Computed values

Compound, Symmetry, Case, observed, Functional, Remark, Result
Ca3WO6, Fm-3m, -, "Ca3WO6 (P21/c): band gap 3.6 eV (powder, diffuse reflectance)", DFT (r2SCAN), -, calculated band gap 3.2 eV
CuIn4AlO8, F-43m, -, -, DFT-PBEsol, -, magnetic moment 0.0 μB per atom
ordered PbS0.5Se0.5, -, "2D slab, -1.6% biaxial strain in its plane", -, HSEsol, doubtful, ionization energy 4.4 eV
TiIr2Ga, Fm-3m, -, -, DFT (r2SCAN), -, density of states within about 0.2 eV of the Fermi level 1.221 states/eV per atom; mean Fermi velocity 1.885 10⁵ m/s